Calculations on V2Ni3(100) surface (No. 63) (12.6 Å slab) with MACE-MPA-0 (machine-learned potential) yield a surface energy γ of 2.3 J m-2. With PET-OMat-S (machine-learned potential), we obtain for WRu2Al (No. 123) a VRH shear modulus G of 116.4 GPa, an aggregate Young's modulus Y (VRH) of 302.3 GPa, a single-crystal elastic constant C11 of 356.1 GPa, a single-crystal elastic constant C12 of 215.3 GPa, a single-crystal elastic constant C13 of 188.2 GPa and a single-crystal elastic constant C33 of 358.1 GPa. Calculations on Li2TlAsI6(10-10) surface (No. 148) (8.3 Å slab) with DFT-HSE06 yield a calculated Eg (direct) of 2.204 eV. With HSE03, we obtain for AgInBi(100) surface (No. 71) (4.2 Å slab) a calculated band gap Eg of 0.0 eV. With PET-OMat-S (machine-learned potential), we obtain for Zn substituting for Ag in Mg4RhAg (P4/mmm) (1 in 4) a substitution energy of 0.3 eV. Calculations on Zr2TiC (P-6m2) with DFT-HSE06 (remark: doubtful: the average over energy may be far from the value at the Fermi level itself, and can even change the other way) yield a density of states within about 0.4 eV of the Fermi energy of 0.519 states/eV per atom. With AM05, we obtain for In substituting for Ti (site 1 of 2) in NbTi2Si3C6 (P3m1) (1 in 6) (remark: doubtful: it includes the strain energy of another functional's geometry) a substitution energy of 2.2 eV. Calculations on 1T-VSe2 with DFT (LDA) yield a density of states within about 0.4 eV of the Fermi energy of 0.735 states/eV per atom, a near-EF spin polarization of 7.76 % and a largest atomic spin magnetic moment of 0.494 μ_B. With PET-MAD-S 1.6 (machine-learned potential), we obtain for antifluorite K2Po a longitudinal sound speed in the polycrystalline material of 2.529 km s⁻¹, a speed of sound (shear waves, polycrystal) of 1.427 km s⁻¹ and a ΘD (elastic) of 130.0 K. Calculations on Cu5Al2Si(100) surface (No. 139) (5.6 Å slab) with DFT-HSE06 yield a density of states within about 0.2 eV of the Fermi energy of 0.278 states/eV per atom. Calculations on yttrium-site indium (In_Y) in scheelite YNbO4 (sublattice concentration 1/8) with DFT-r2SCAN yield a calculated largest gap near EF of 3.919 eV and a calculated gap between the highest occupied and lowest unoccupied levels of 3.919 eV. In experiments on undoped YNbO4 (monoclinic fergusonite, C2/c), the band gap is 4.55 eV (powder, UV-vis diffuse reflectance). With WC, we obtain for BaMnRuP2 (No. 119) a density of states within about 0.2 eV of the Fermi energy of 0.639 states/eV per atom, a near-EF spin polarization of -51.82 % and a largest atomic spin magnetic moment of 1.793 μ_B. With rVV10+SOC, we obtain for BaMg2TeS2 (No. 71) (remark: doubtful: it includes the strain energy of another functional's geometry) an enthalpy of mixing ΔH_mix from the Immm end members BaMg2S3 and BaMg2Te3 of 12.78 meV per atom. Calculations on a neutral S-on-Pt antisite (next to 3 S, 1 Se and 2 Te) in Pt2S2SeTe (Cm) (36-atom cell) with MS-PBEl yield a density of states within about 0.4 eV of the Fermi energy of 0.200 states/eV per atom. Calculations on Hf3TiS3Se5 (No. 6) with HISS yield a calculated band gap Eg of 1.2 eV. Calculations on CsTlTaCl6 (No. 156) with MS2 yield a formation energy per atom of -1.5 eV/atom. Calculations on TaW(100) surface (No. 2) (10.5 Å slab) with DFT (LDA) yield an electron work function of 4.2 eV. With r2SCAN+SOC, we obtain for the (11-20) surface of WB2 (R-3m) (7.5 Å film) (remark: doubtful: it includes the strain energy of another functional's geometry) a surface energy γ of 3.0 J m-2. Calculations on calcium-site hafnium (Hf_Ca) in cubic CaSiO3 perovskite (sublattice concentration 1/8) with DD-PBE0 yield a calculated largest gap near EF of 5.533 eV, a calculated gap between the highest occupied and lowest unoccupied levels of 0.851 eV, a net spin magnetization integrated over the cell of 2 μ_B and a largest atomic spin magnetic moment of 1.160 μ_B. With DFT-HSE06, we obtain for Cs4Li4SeS3 (No. 8) an avg. distance from Se to its 2 NNs of 2.332 Å and an avg. distance from S to its 2 NNs of 2.213 Å. With DFT-PBEsol, we obtain for Pd3Te4 (No. 227) a bulk modulus K of 87 GPa. Calculations on Sr3Au2Sn3Pb (Cm) with MACE-MPA-0 (machine-learned potential) (remark: doubtful: this method may have relaxed the cell to another structure than the given one) yield a bulk modulus K of 35 GPa. Calculations on Sr2RhPtN (No. 123) with DFT-HSE06 yield a density of states within about 0.4 eV of the Fermi energy of 0.230 states/eV per atom, a VRH shear modulus G of 40.66 GPa, an aggregate Young's modulus Y (VRH) of 104.1 GPa, a single-crystal elastic constant C11 of 117.3 GPa, a single-crystal elastic constant C12 of 33.29 GPa and a single-crystal elastic constant C13 of 32.71 GPa. With vdW-DF2, we obtain for a neutral zinc vacancy defect (Vac_Zn) (site 3 of 5) in MgZn5S2Se4 (No. 8) (24-atom supercell) (remark: doubtful: the moment doesn't fit the electron count, so bands are partly filled on this k-mesh) a net spin magnetization integrated over the cell of 1.347 μ_B and a largest atomic spin magnetic moment of 0.291 μ_B. With DFT-PBEsol, we obtain for Cs2CuMnCl6 (I4/mmm) a VRH shear modulus G of 11.76 GPa, an aggregate Young's modulus Y (VRH) of 28.37 GPa, a single-crystal elastic constant C11 of 27.99 GPa, a single-crystal elastic constant C12 of 5.54 GPa, a single-crystal elastic constant C13 of 9.70 GPa and a single-crystal elastic constant C33 of 44.19 GPa. Calculations on selenium-site chlorine (Cl_Se) (next to 4 Zn) in MgZn2SSe2 (No. 44) (sublattice concentration 1/10) with MACE-MPA-0 (machine-learned potential) yield a substitution energy of 0.0 eV. With HSE12, we obtain for SrMnTeO6(11-20) surface (No. 149) (7.6 Å slab) an ionization potential (IP) of 7.9 eV. Calculations on HfPd4Au4 (I4/mmm) with vdW-DF3-opt2 yield a calculated band gap Eg of 0.0 eV. Calculations on the (010) surface of Mg2SiO4 (Fddd) (9.3 Å film) with rigid-ion Morse (force field) yield a surface energy γ of 1.0 J m-2. With DFT-HSE06, we obtain for Ba2MgBi2 (No. 72) a formation energy per atom of -1.0 eV/atom. With mBEEF, we obtain for tellurium-site niobium (Nb_Te) in TeO3 (No. 182) (sublattice concentration 1/12) a calculated largest gap near EF of 0.914 eV and a calculated gap between the highest occupied and lowest unoccupied levels of 0.000 eV. When undoped TeO3 (VF3-type rhombohedral (phase I, beta-TeO3), R-3c) is measured, the band gap is 3.25 eV (powder). Calculations on a neutral Li interstitial in Ga2AlB5N8 (Pm) (32-atom cell) with DFT-PBEsol yield a net spin magnetization integrated over the cell of 1 μ_B and a largest atomic spin magnetic moment of 0.064 μ_B.